DFT results

Calculations on C [R-3m] (-1.2% biaxial strain in the (0001) plane) with rev-vdW-DF2 yield a cell length a of 2.435 Å, a lattice parameter c of 20.18 Å, a mass density of 2.309 g/cc, a mean nearest-neighbour (NN) spacing of 1.406 Å, a d_min(C–first shell) of 1.406 Å and a d_max from C to its first coordination shell of 1.406 Å. In the lab, unstrained C (phase not stated) shows a density of 3.52 g/cm³ (single crystal, 298 K, listed as crystal).

With GGA-PBEsol, we obtain for ZnTe [F-43m, cubic] a cell length a of 6.068 Å, a mass density of 5.736 g/cc and a mean nearest-neighbour (NN) spacing of 2.628 Å. In the lab, ZnTe (F-43m) shows a = 6.102 Å (sphalerite, 298 K) and a density of 5.65 g/cm³ (zincblende, 300 K).

Calculations on YAlN2 [P3m1, trigonal] (-1.5% equibiaxial strain in (0001)) with GGA-PBEsol yield a cell length a of 3.410 Å, a lattice parameter c of 5.520 Å, a mass density of 4.298 g/cc, a mean nearest-neighbour (NN) spacing of 1.972 Å, a d_min(Al–first shell) of 1.861 Å and a d_max from Al to its first coordination shell of 2.034 Å.

Calculations on CdCl2 [R-3m, rhombohedral] (at p = 3 GPa) with PBE+D3(BJ) yield a cell length a of 3.786 Å, a lattice parameter c of 16.51 Å, a mass density of 4.456 g/cc, a mean nearest-neighbour (NN) spacing of 2.622 Å, a d_min(Cl–first shell) of 2.622 Å and a d_max from Cl to its first coordination shell of 2.622 Å. Experiment gives CdCl2 (CdCl2 type, R-3m) at ambient pressure a = 3.854 Å. Experiment gives CdCl2 (hexagonal, R-3m) at ambient pressure a density of 4.047 g/cm³ (298 K).

Calculations on rock-salt CaS (at p = 2 GPa) with GGA-PBEsol yield a cell length a of 5.582 Å, a mass density of 2.755 g/cc, a mean nearest-neighbour (NN) spacing of 2.791 Å, a d_min(Ca–first shell) of 2.791 Å, a d_max from Ca to its first coordination shell of 2.791 Å and a dilatation ΔV/V of -3.007 %. When CaS (oldhamite, Fm-3m) at ambient pressure is measured, the density is 2.59 g/cm³ (calculated from X-ray cell). When CaS (rock salt, Fm-3m) at ambient pressure is measured, a = 5.689 Å (298 K, X-ray diffraction).

With GGA-PBEsol, we obtain for GaAlPSb [Pmm2, orthorhombic] a cell length a of 4.090 Å, a b-axis lattice constant of 4.093 Å, a lattice parameter c of 5.801 Å, a mass density of 4.265 g/cc, a mean nearest-neighbour (NN) spacing of 2.462 Å and a d_min(Sb–first shell) of 2.595 Å.

Calculations on IrO2 [P42/mnm, tetragonal] (at p = 6 GPa) with GGA-PBEsol yield a cell length a of 4.448 Å, a lattice parameter c of 3.155 Å, a mass density of 11.93 g/cc, a mean nearest-neighbour (NN) spacing of 1.945 Å, a d_min(O–first shell) of 1.945 Å and a d_max from O to its first coordination shell of 1.982 Å. In the lab, IrO2 (tetragonal, P42/mnm) at ambient pressure shows a = 4.48, c = 3.14 Å and a density of 11.66 g/cm³.

With GGA-PBEsol, we obtain for rock-salt RbBr [Fm-3m, cubic] a cell length a of 6.843 Å, a mass density of 3.428 g/cc, a mean nearest-neighbour (NN) spacing of 3.421 Å and an average distance from Rb to its 6 nearest neighbors of 3.421 Å. In experiments on it, a = 6.889 Å (fcc, 298 K) and the density is 3.35 g/cm³ (cubic, 298 K).

Calculations on SrPd2As2 [Fmmm, orthorhombic] with GGA-PBEsol yield a cell length a of 6.135 Å, a b-axis lattice constant of 6.181 Å, a lattice parameter c of 10.25 Å, a mass density of 7.696 g/cc, a mean nearest-neighbour (NN) spacing of 2.688 Å and an average distance from Sr to its 16 nearest neighbors of 3.347 Å.

Calculations on SiC [P-6m2] (-0.5% biaxial strain in the (0001) plane) with rev-vdW-DF2 yield a cell length a of 3.086 Å, a lattice parameter c of 6.628 Å, a mass density of 2.435 g/cc, a mean nearest-neighbour (NN) spacing of 1.782 Å, a d_min(Si–first shell) of 1.782 Å and a d_max from Si to its first coordination shell of 1.782 Å. Experiment gives unstrained SiC (4-layer polytype, P63mc) a density of 3.19 g/cm³ (ceramic, sintered, mixed 4H/6H, powder with 0.22 wt% O).

With GGA-PBEsol, we obtain for VZn3 [Pm-3m, cubic] (at p = 4 GPa) a cell length a of 3.731 Å, a mass density of 7.901 g/cc, a mean nearest-neighbour (NN) spacing of 2.638 Å, a d_min(V–first shell) of 2.638 Å, a d_max from V to its first coordination shell of 2.638 Å and a dilatation ΔV/V of -2.734 %. Experiment gives VZn3 (Pm-3m) at ambient pressure a = 3.848 Å (diffraction).

With GGA-PBEsol, we obtain for Ruddlesden-Popper Ba2SnO4 (+1.6% [001] uniaxial strain) a cell length a of 4.135 Å, a lattice parameter c of 13.37 Å, a mass density of 6.644 g/cc, a mean nearest-neighbour (NN) spacing of 2.238 Å, a d_min(Sn–first shell) of 2.067 Å and a d_max from Sn to its first coordination shell of 2.090 Å. In experiments on Ba2SnO4 (I4/mmm), the density is 6.4 g/cm³ (nanostructure, experimental, nanocrystalline powder, hydrostatic in toluene). In experiments on unstrained Ba2SnO4 (I4/mmm), a = 4.143 Å (neutron powder diffraction).

With GGA-PBEsol, we obtain for Sc2AlN3 [I4/mmm] a cell length a of 3.095 Å, a lattice parameter c of 12.96 Å, a mass density of 4.252 g/cc, a mean nearest-neighbour (NN) spacing of 2.092 Å, a d_min(Sc–first shell) of 2.112 Å and a d_max from Sc to its first coordination shell of 2.295 Å.

Calculations on HfPtSi [F-43m] (-1.5% biaxial strain in the (111) plane) with GGA-PBEsol yield a cell length a of 6.016 Å, a mass density of 12.26 g/cc, a mean nearest-neighbour (NN) spacing of 2.592 Å, a d_min(Si–first shell) of 2.587 Å, a d_max from Si to its first coordination shell of 2.656 Å and a lattice strain Δd/d0 of the (111) planes of 1.303 %.

Calculations on B2 RuAl with GGA-PBEsol yield a cell length a of 2.976 Å, a mass density of 8.068 g/cc and a mean nearest-neighbour (NN) spacing of 2.577 Å. Experiment gives RuAl (Pm-3m) a = 2.992 Å (quoted from Fleischer et al.) and a density of 7.87 g/cm³ (CsCl type (B2), theoretical density).

Calculations on cubic AlSb (at p = 4 GPa) with GGA-PBEsol yield a cell length a of 6.037 Å, a mass density of 4.490 g/cc, a mean nearest-neighbour (NN) spacing of 2.614 Å, a d_min(Sb–first shell) of 2.614 Å, a d_max from Sb to its first coordination shell of 2.614 Å and a dilatation ΔV/V of -6.236 %. In the lab, AlSb (F-43m) at ambient pressure shows a = 6.14 Å (300 K). In the lab, AlSb (zincblende, F-43m) at ambient pressure shows a density of 4.29 g/cm³ (300 K).

Calculations on TiGeSb [P4/nmm] with GGA-PBEsol yield a cell length a of 3.675 Å, a lattice parameter c of 8.146 Å, a mass density of 7.315 g/cc and a mean nearest-neighbour (NN) spacing of 2.717 Å. Measurements on it find a = 3.702, c = 8.214 Å (295 K, diffraction).

Calculations on rock-salt CsI with GGA-PBEsol yield a cell length a of 7.650 Å, a mass density of 3.855 g/cc, a mean nearest-neighbour (NN) spacing of 3.825 Å and an average distance from Cs to its 6 nearest neighbors of 3.825 Å. In experiments on it, a = 7.66 Å (β, rock-salt). In experiments on CsI (CsCl structure, Pm-3m), the density is 4.525 g/cm³.

With GGA-PBEsol, we obtain for NbSiAs [P4/nmm, tetragonal] (+2% equibiaxial strain in (001)) a cell length a of 3.544 Å, a lattice parameter c of 7.795 Å, a mass density of 6.646 g/cc, a mean nearest-neighbour (NN) spacing of 2.625 Å, a d_min(As–first shell) of 2.705 Å and a d_max from As to its first coordination shell of 3.071 Å. Experimentally, unstrained NbSiAs (P4/nmm) has a = 3.491, c = 7.899 Å (diffraction).

With rev-vdW-DF2, we obtain for bulk Janus 2H-MoSSe (-1% equibiaxial strain in (0001)) a cell length a of 3.201 Å, a lattice parameter c of 12.70 Å, a mass density of 6.099 g/cc, a mean nearest-neighbour (NN) spacing of 2.449 Å, a d_min(Se–first shell) of 2.530 Å and a d_max from Se to its first coordination shell of 2.530 Å.

Calculations on Ag3In [P-3m1, trigonal] with GGA-PBEsol yield a cell length a of 2.992 Å, a lattice parameter c of 9.391 Å, a mass density of 10.00 g/cc and a mean nearest-neighbour (NN) spacing of 2.884 Å.

With r²SCAN, we obtain for cubic Ag2O [Pn-3m, cubic] a cell length a of 4.754 Å, a mass density of 7.164 g/cc, a mean nearest-neighbour (NN) spacing of 2.058 Å, a d_min(Ag–first shell) of 2.058 Å and a d_max from Ag to its first coordination shell of 2.058 Å. In the lab, it shows a = 4.74 Å (C3 (cuprite type), diffraction) and a density of 7.1 g/cm³ (293 to 298 K).

Calculations on CdCl2-type CdBr2 [R-3m] (at 4 GPa) with PBE+D3(BJ) yield a cell length a of 3.874 Å, a lattice parameter c of 17.69 Å, a mass density of 5.897 g/cc, a mean nearest-neighbour (NN) spacing of 2.745 Å, a d_min(Br–first shell) of 2.745 Å and a d_max from Br to its first coordination shell of 2.745 Å. In experiments on CdBr2 (C19, R-3m) at ambient pressure, the density is 5.192 g/cm³. In experiments on CdBr2 (R-3m) at ambient pressure, a = 3.95 Å.

Calculations on TiRhCoAl [P4mm] with GGA-PBEsol yield a cell length a of 3.002 Å, a lattice parameter c of 5.754 Å, a mass density of 7.582 g/cc and a mean nearest-neighbour (NN) spacing of 2.534 Å.